Calculated properties

[HSE] WMoO6 (Amm2): calculated bandgap = 1.16 eV
[PW91] Fe-Co compound FeCo2, slab cut parallel to the (0001) plane, ≈12-Å-thick layer, film plane {111} in the underlying cubic frame, outermost Co exchanged for Pd: calculated bandgap = 0.00 eV
[AM05] NiPt (P-6m2): calculated bandgap = 0.00 eV [experiment: Pt0.5Ni0.5 (alloy, disordered fcc, Fm-3m): band gap 0 eV (a metal, no gap)]
[GGA-PBEsol] WTaGe2Si2(010) surface (Amm2, #38), 4.6 Å thin film: calculated bandgap = 0.00 eV
[HSE] Hg2SeTe (P3m1), (11-20) surface, 9.1 Å film: calculated bandgap = 1.33 eV
[HSE06@PBE] HfS3 (P21/m), sheet, 2 layers: calculated bandgap = 2.01 eV [experiment: bulk HfS3 (ZrSe3 type, P21/m): optical gap 1.95 eV (diffuse reflectance spectroscopy)]
[HSE] chalcopyrite silver gallium sulfide (I-42d, #122): calculated bandgap = 2.23 eV [experiment: band gap 2.55 eV (chalcopyrite)]
[HSE06@PBE] magnesium zinc oxide MgZnO2 (P3m1, #156): calculated bandgap = 3.58 eV [experiment: Mg0.5Zn0.5O (alloy): band gap 4.5 eV (film, metastable solid solution)]
[r²SCAN] Bi2Sb2TeSe5, two-dimensional (2D) nanosheet: calculated bandgap = 0.91 eV
[r²SCAN] alpha-gallium arsenate: calculated bandgap = 4.13 eV
[DFT-LDA] WNbTeS3, two-dimensional (2D) nanosheet: calculated bandgap = 0.00 eV
[HSE] Ti3O5, (001) film, about 10 Å thick, with W for the outermost Ti: calculated bandgap = 0.00 eV
[DFT-LDA] 3R-MoS2 (R3m), sheet, 4 layers: calculated bandgap = 0.85 eV
[HSE] LiSbTe2 (P-421m), (100) surface, 11.0 Å film (remark: doubtful: the cell's symmetry or starting geometry may have kept it from a lower structure): calculated bandgap = 0.46 eV
[GGA-PBE] NaCl-type magnesium telluride(001) surface, 11.9 Å thin film: calculated bandgap = 0.77 eV [experiment: bulk MgTe (F-43m): band gap 3.6 eV]
[HSE06@PBE] hafnium tin oxide HfSnO4 (Cmmm, #65), (100) facet, 13.4 Å thin film: calculated bandgap = 3.25 eV